{"compound": "t-ZrO2(100) slab", "system": "9.0-Å-thick slab", "method": "vdW-DF-cx", "electron affinity [eV]": 2.24, "experiment": "ZrO2 (phase not stated): electron affinity 2.07 eV"}
{"compound": "chalcopyrite CuAlSe2(110) slab", "system": "7.9-Å-thick slab", "method": "PBE+D3(BJ)", "electron affinity [eV]": 3.96}
{"compound": "cubic GaP(110) slab", "system": "7.8-Å-thick slab", "method": "PBEsol", "electron affinity [eV]": 4.24, "experiment": "electron affinity 3.74 eV ((110) face, photoemission ionisation energy less the band gap)"}
{"compound": "Al2NP(11-20) slab", "space_group": "P3m1, No. 156", "system": "5.2-Å-thick slab", "method": "HSE06", "electron affinity [eV]": 3.60}
{"compound": "zinc-blende GaSb", "space_group": "F-43m", "system": "(110) surface, 8.6 Å film", "method": "r2SCAN", "electron affinity [eV]": 3.99, "experiment": "electron affinity 4.06 eV (single crystal, (110) face, photoelectric threshold minus gap)"}
{"compound": "Sb2Se2Te", "space_group": "R3m, No. 160", "system": "two-dimensional crystal, 3-layer-thick film", "method": "LDA", "remark": "doubtful", "electron affinity [eV]": 5.71}
{"compound": "Bi6Sb2Se11S", "system": "sheet", "method": "PBEsol", "electron affinity [eV]": 5.06}
{"compound": "antifluorite Na2Te(110) slab", "system": "10.2-Å-thick slab", "method": "HSE06@PBE", "electron affinity [eV]": 2.34}
{"compound": "vacancy-ordered double perovskite Cs2SnCl6(111) slab", "system": "6.0-Å-thick slab", "method": "PBE+D3", "electron affinity [eV]": 4.02}
{"compound": "4H-SnS2", "space_group": "P63mc", "system": "sheet, 1 layer", "method": "HSEsol", "electron affinity [eV]": 5.05, "experiment": "SnS2 (P-3m1): electron affinity 4.2 eV"}
{"compound": "NaCl", "system": "(110) film, about 8 Å thick, with Ag for the outermost Na", "method": "HSE06@PBE", "electron affinity [eV]": 4.03}
{"compound": "BAlNP(11-20) slab", "space_group": "R3m, No. 160", "system": "6.3-Å-thick slab", "method": "HSE06@PBE", "electron affinity [eV]": 3.48}
{"compound": "MnC2O6", "space_group": "P2_1/c, No. 14", "system": "two-dimensional crystal, 2-layer-thick film", "method": "r²SCAN+rVV10", "electron affinity [eV]": 6.87}
{"compound": "c-Si(001) slab", "system": "H-terminated 13.7 Å slab", "method": "optB88-vdW", "electron affinity [eV]": 3.85}
{"compound": "Ga2TeSe", "space_group": "R3m", "system": "sheet, 2 layers", "method": "HSE06", "remark": "doubtful", "electron affinity [eV]": 3.53}
{"compound": "In2SeS", "space_group": "C2/m", "system": "sheet, 1 layer", "method": "PBE+D3(BJ)", "electron affinity [eV]": 3.74}
{"compound": "Sn3SSe5", "system": "substitutional Bi impurity at the Se site (BiSe) (site 4 of 5) in a sheet, 1 in every 15 substituted", "method": "HSE06", "remark": "doubtful", "electron affinity [eV]": 5.30}
{"compound": "In2AlSb3", "space_group": "P3m1", "system": "(11-20) surface, 9.0 Å film", "method": "PBE", "electron affinity [eV]": 3.91}
{"compound": "cotunnite-type CaH2(010) slab", "system": "8.9-Å-thick slab", "method": "PBEsol", "electron affinity [eV]": 1.34}
{"compound": "MgZn3S2Se2(11-20) slab", "space_group": "P3m1, No. 156", "system": "6.0-Å-thick slab", "method": "PBEsol+D3(BJ)", "electron affinity [eV]": 3.39}
{"compound": "ordered Ge0.5Si0.5O2(010) slab", "space_group": "Cmmm, No. 65", "system": "9.3-Å-thick slab", "method": "PBEsol", "electron affinity [eV]": 5.92}
{"compound": "K4HgP2", "space_group": "R-3m", "system": "(11-20) surface, 8.4 Å film", "method": "PBE", "electron affinity [eV]": 2.42}
{"compound": "wurtzite InP", "space_group": "P63mc", "system": "(10-10) surface, 14.3 Å film", "method": "r2SCAN", "electron affinity [eV]": 3.88, "experiment": "InP (zinc blende, F-43m): electron affinity 4.38 eV (300 K)"}
{"compound": "HfReS2Te2(110) slab", "space_group": "Imm2, No. 44", "system": "10.5-Å-thick slab", "method": "PBE", "electron affinity [eV]": 4.42}